GGA-PBEsol gives Hf2Zr2CN3 (Imm2) a DOS near EF (about ±0.2 eV) of 0.267 states/eV per atom.

GGA-PBE predicts that MgCo₄Ge (P6̄m2) (at 10 gigapascals) has a volume change of -5.894 %.

GGA-PBEsol predicts that AlCu (Pm-3m) has a volume of 13.0 Å^3/atom. Experimentally, AlCu (C2/m) has a volume of 14.03 Å³/atom (diffraction).

GFN1-xTB (tight binding) gives W2SSe3 (P-6m2) a volume of 18.3 Å^3/atom.

GGA-PBE gives Bi₄PO₄Br (C2/m) a conduction-band effective mass of 0.18 m₀.

GGA-PBE gives copper magnesium tin sulfide (Cu₂MgSnS₄) (P3̄m1) (at 4 gigapascals) a volume change of -8.779 %.

revPBE gives SnBa₃S₅ (I4/mcm) a directionally averaged hole effective mass (harmonic mean) of 0.788 m₀.

GGA-PBE gives CdZn3Se4 (Pmm2) (+1.2% biaxial strain in the (100) plane) a volume of 25.4 Å^3/atom.

GGA-PBEsol gives ordered Sn₀.₅Ge₀.₂₅Si₀.₂₅O₂ (C2) (remark: doubtful) a directionally averaged hole effective mass (harmonic mean) of 4.375 m₀.

PET-OMat-S (machine-learned potential) gives Ta2NbMoCo8 (P3m1) a C44 of 79.83 GPa.

GGA-PBEsol predicts that Al₂Ga₂La₃Cl (Cm) has a DOS near EF (about ±0.4 eV) of 0.436 states/eV per atom.

GGA-PBE gives rutile TiO2 (P42/mnm) (+1.2% uniaxial strain along [001]) a wavenumber of the lowest-lying optical phonon at the Brillouin zone centre (negative if imaginary) of -121.8 cm⁻¹, an average high-frequency dielectric constant of 8.023 and a polarization-averaged long-wavelength refractive index of 2.833. Measurements on unstrained TiO2 (rutile, P42/mnm) find an electronic permittivity of 7.37 (weighted mean over directions) and a refractive index of 2.9 (larger of the two principal indices).

MACE-MPA-0 (machine-learned potential) predicts that NbO4 (P4/mcc) has a heat of formation of -1.14 eV/atom.

GGA-PBE predicts that NbW₂Si₆ (C2/m) has a computed energy band gap of 0.00 eV.

GGA-PBEsol predicts that Al₂TlKF₈ (Cmmm) (under biaxial strain of -1% in the (001) plane) has a conduction-band effective mass of 0.73 m₀.

LDA predicts that TiSn4S9Se (P3m1) has a volume of 21.1 Å^3/atom.

GGA-PBE predicts that a sheet of Sn2TeSSe2 (-0.75% biaxial strain in its plane) has a mean distance to the closest neighbouring atom of 2.713 Å, a distance between the outermost atomic planes of 3.537 Å, a shortest center-to-vertex distance in the Se coordination polyhedron of 2.724 Å and a longest Se–neighbour distance in the first coordination sphere of 2.768 Å.

LDA gives AuNa₂ (I4/mcm) a heat of formation of -0.24 eV/atom.

GGA-PBEsol predicts that Al₂Nb (I4/mmm) (at 6 gigapascals) has a DOS near EF (about ±0.2 eV) of 0.685 states/eV per atom and an avg. Fermi velocity vF of 4.640 10⁵ m/s.

GGA-PBE predicts that rubidium bromide (RbBr) (F4̄3m) has a computed minimum vertical band gap of 4.232 eV. As measured, RbBr (Fm-3m) has an optical gap of 6.6 eV (lowest absorption peak).

GGA-PBEsol predicts that CsFeS2 (Immm) (-3% biaxial strain in the (001) plane) has a largest atomic spin magnetic moment of 2.596 Bohr magnetons.

GGA-PBEsol gives Zn₂CdO₃ (P3m1) a lattice parameter a of 3.309 Å, a lattice parameter c of 16.68 Å, a theoretical density of 6.116 g cm⁻³ and a mean distance to the closest neighbouring atom of 2.011 Å.

GGA-PBEsol gives Ge₃Si₂C₃ (Pm) (under biaxial strain of +1.6% in the (100) plane) a longest C–neighbour distance in the first coordination sphere of 2.054 Å and a strain perpendicular to the (100) plane of -1.329 %.

PBE+D3(BJ) predicts that Al₂B₂Sb₃P (P6̄m2) (remark: without LO-TO splitting) has a highest optical phonon frequency at Γ of 936 cm⁻¹.

GGA-PBE predicts that a 2D slab of W₂NbS₅Se (+1.5% uniaxial strain along the shortest lattice vector) has an in-plane strain perpendicular to the loading direction of -0.379 %.

GFN1-xTB (tight binding) gives InAlPAs (P3m1) (+1.5% uniaxial strain along [11-20]) an elastic strain energy of 0.127 meV/atom and a tension-positive uniaxial stress of 0.202 GPa.

LDA predicts that SnAgF₆ (P1̄) (remark: doubtful) has a volume of 13.0 Å^3/atom. Measurements on it find a volume of 14.73 Å³/atom (diffraction).

GGA-PBE gives TaWTe8 (P422) (-0.5% uniaxial strain along [001]) an avg. transverse strain εT of 0.062 %.

GGA-PBE predicts that 8H-carborundum (-1% [11̄00] uniaxial strain) has a computed minimum vertical band gap of 2.833 eV. When unstrained SiC (3C, F-43m) is measured, the smallest direct gap is 6.0 eV (298 K).

HSE06 predicts that a 2D slab of GaBCO has a computed energy band gap of 2.76 eV.

r²SCAN predicts that ordered Hg₀.₅Zn₀.₅S (P6₃mc) (ε = +2.4% along [112̄0], all other strain components zero) (remark: without LO-TO splitting) has a highest optical phonon frequency at Γ of 323 cm⁻¹.

optB88-vdW predicts that α-germanium(II) selenide (Pnma) has a directionally averaged hole effective mass (harmonic mean) of 0.392 m₀.